Computed values

| compound | symmetry | case | theory | result | observed |
|---|---|---|---|---|---|
| tetragonal BaCaZn | I4mm | - | HISS+SOC | computed bandgap 0.00 eV | - |
| orthorhombic Zr3MoPt2Si3 | Amm2 | - | r²SCAN | D_calc 9.433 g/cm3; mean nearest-neighbour distance 2.599 angstrom; a-axis length 3.821 angstrom; length of lattice vector b 11.44 angstrom; lattice parameter c 6.798 angstrom; average distance from the Pt site to its 12 nearest neighbors 2.855 angstrom | - |
| A15 Nb3In | - | (110) biaxial strain, ε = -0.5% | HSE06 | cell volume per atom 18.6 Å3/atom | unstrained Nb3In (Pm-3n): volume = 18.64 Å³/atom (diffraction) |
| monoclinic MgAu2F8 | C2/m | (001) biaxial strain, ε = -1.5% | HSE06+D3(BJ) | lowest zone-centre optic mode frequency (negative when imaginary) 29.74 cm-1 | - |